formula  space group  system  functional  remark  result  measured
Cr2NCl  P3m1  (11-20) facet, 9.4-Å-thick slab  PET-OMat-S (machine-learned potential)  -  specific surface energy 0.60 J m-2  -
anatase-type ZrO2  I41/amd  neutral Zr vacancy, 30-atom cell  DFT (PBE)  -  total magnetization of the cell 4 Bohr magnetons; maximum local spin moment 0.572 Bohr magnetons  -
Hf3Ge2  P4/mbm  Al substituting for Ge, 1 in 12  DFT (PBE)  -  electronic DOS in a window of about ±0.4 eV centered on the Fermi energy 0.650 states/eV per atom  -
HP3-SiS2  -  -  DFT (PBEsol)  -  volume 21.7 Å^3/atom  volume = 21.34 Å³/atom (diffraction)
ordered In0.5Ga0.5Te  P63mc  sheet, 1 monolayer  HSE06@PBE  doubtful  E_vac − E_VBM 5.69 eV  -
PtNiAl3  P3m1  manganese atom occupying a nickel lattice site (Mn_Ni), substituted fraction x = 1/6  SCAN  doubtful: it includes the strain energy of another functional's geometry  substitution energy 1.68 eV  -
2H-WTe2  P63/mmc  Bi substituting for Te, 1 in 16  rev-vdW-DF2  doubtful  cell length c 14.18 Å  -
WMoSi4  Fddd  -  WC  -  electronic DOS in a window of about ±0.4 eV centered on the Fermi energy 0.127 states/eV per atom  -
NaPt3B  P6/mmm  neutral boron vacancy defect (Vac_B), simulation box of 30 atoms  DFT (r2SCAN)  -  avg. 1NN radial relaxation around the defect (+ outward, − inward) -0.040 Å; greatest distance moved by any host atom 0.117 Å  -
CeAl2  Fd-3m  neutral cerium vacancy defect (Vac_Ce), simulation box of 24 atoms  DFT (PBEsol)  -  maximum local spin moment 0.658 Bohr magnetons  -
GeSb2Se2Te2  R3m  sheet, 1 monolayer  rev-vdW-DF2  -  average nearest-neighbor distance ⟨dNN⟩ 2.868 Å; out-of-plane distance between the outermost atoms 10.75 Å; a 4.127 Å  -
LaIBr  P-6m2  neutral bromine-on-iodine antisite defect (Br_I), simulation box of 24 atoms  PBE+D3(BJ)  -  avg. 1NN radial relaxation around the defect (+ outward, − inward) -0.036 Å; greatest distance moved by any host atom 0.037 Å  -
ordered AlAs0.75Sb0.25  Cm  -  LAK  doubtful: it includes the strain energy of another functional's geometry  formation energy from the elements -0.47 eV per atom  -
InAlO3  Cc  (010) facet, 6.1-Å-thick slab  HSE06@PBE  -  computed bandgap 3.60 eV  -
CuO  P42/mmc  (101) facet, 5.1-Å-thick slab  PBE+U  -  electronic DOS in a window of about ±0.2 eV centered on the Fermi energy 0.557 states/eV per atom  -
MgP2SnS6  C2  sheet, 1 monolayer  rev-vdW-DF2  -  electron affinity (EA) 4.00 eV  -
K2TiF6  P-3m1  (10-10) surface, 4.9 Å film  DFT (r2SCAN)  -  average nearest-neighbor distance ⟨dNN⟩ 2.060 Å; film thickness t from the outermost nuclear positions 3.026 Å; shortest nearest-neighbor distance 1.858 Å  -
matlockite-type BiOI  -  sheet, number of layers: 3  r2SCAN+rVV10  -  electron affinity (EA) 4.74 eV  -
ordered Ge0.5Si2.5N4  Pm  neutral interstitial silicon (Si_i), simulation box of 28 atoms  DFT (PBE)  -  greatest distance moved by any host atom 1.094 Å  -
GaAlS3  C2/m  (001) facet, 6.9-Å-thick slab  DFT (PBE)  -  average nearest-neighbor distance ⟨dNN⟩ 2.271 Å; film thickness t from the outermost nuclear positions 5.571 Å; shortest nearest-neighbor distance 2.248 Å  -
Ti2ZnSi  Pmmm  (110) surface, 8.9 Å film  DFT-LDA  doubtful: it includes the strain energy of another functional's geometry  specific surface energy 1.99 J m-2  -
ilmenite-type LiNbO3  R-3  (0001) surface, 4.6 Å film  vdW-DF  -  electron affinity (EA) 2.59 eV  LiNbO3 (R3c): electron affinity = 1.5 eV
Mg3S2Se  P-3m1  tellurium atom occupying a selenium lattice site (Te_Se), substituted fraction x = 1/4  DFT-LDA  -  a 3.725 Å; cell length c 9.116 Å; average distance from the dopant site to its 6 nearest neighbors 2.764 Å; relative change in volume per atom 2.540 %  -
ordered Hf0.5Ti0.5Si  P21/m  (110) facet, 6.0-Å-thick slab  PET-MAD-S 1.6 (machine-learned potential)  -  specific surface energy 2.26 J m-2  -